According to SG4, MgB2GeN4 (#121) has a Debye temperature ΘD from the average sound velocity of 939.9 K. According to PET-MAD-S 1.6+D3(BJ) (machine-learned potential), CH4N2S (P21/c) (at 4 GPa) has an atomic volume of 9.6 Å³ per atom. Experiment gives CH4N2S (P21/c) at ambient pressure a volume of 11.88 Å³/atom (diffraction). At the PET-MAD-S 1.6 (machine-learned potential) level, Zr3Au2In (#123) (under uniaxial strain of +1% in the [001] direction) shows a strain-induced change in total energy of 0.383 meV/atom and a stress along the uniaxial loading direction (positive for tension) of 0.567 GPa. At the PET-OMat-S (machine-learned potential) level, AgLiWO4 (#82) shows a Hill shear modulus of 10.74 GPa, a Young's modulus E in the Hill approximation of 29.19 GPa, a second-order elastic constant C11 of 42.40 GPa, a second-order elastic constant C12 of 24.10 GPa, a second-order elastic constant C13 of 33.99 GPa and a second-order elastic constant C33 of 55.14 GPa. According to HSE06, BaEr2PdO5 (#71) has a magnetic moment per atom of 0.81 μ_B/atom. At the PET-OMat-S (machine-learned potential) level, V8Co (#139) (remark: without LO-TO splitting) shows a highest optical phonon frequency at Γ of 298 1/cm. At the r2SCAN+SOC level, TiRh7 (#225) (+2% biaxial strain in (110), no Poisson relaxation) shows a strain-induced change in total energy of 21.02 meV/atom and an average of the two in-plane principal stresses (tension taken as positive) of 11.57 GPa. At the r2SCAN level, Ni2AgAl5 (#44) shows an atomic volume of 13.9 Å³ per atom. At the HSE06+D3(BJ) level, SbS2 (#12) (under biaxial strain of -1.5% in the (001) plane) shows a calculated smallest direct gap of 2.145 eV. At the r2SCAN+rVV10 level, Cu2Bi2ZrO4Se2 (#139) shows a calculated smallest direct gap of 0.961 eV. At the rMS-RPBEl level, MnPtCo2 (#123) shows a magnetic moment per atom of 1.74 μ_B/atom. At the r2SCAN level, Sn4PbSe5 (#87) (under uniaxial strain of +1.2% in the [100] direction) shows a unit-cell edge length c of 6.047 Å, a theoretical density of 6.396 g/cm^3, a mean nearest-neighbour distance of 2.996 Å, a minimum distance from Sn to its nearest neighbors of 2.978 Å, a longest Sn bond length in the first coordination shell of 3.068 Å and an avg. transverse strain εT of -0.238 %.